Calculated properties

1. MoN (space group P63/mmc), -2.4% biaxial strain in the (10-10) plane: GGA-PBEsol average volume per atom 10 Å³ per atom; vs observed: unstrained MoN (P63mc): volume = 10.01 Å³/atom (diffraction)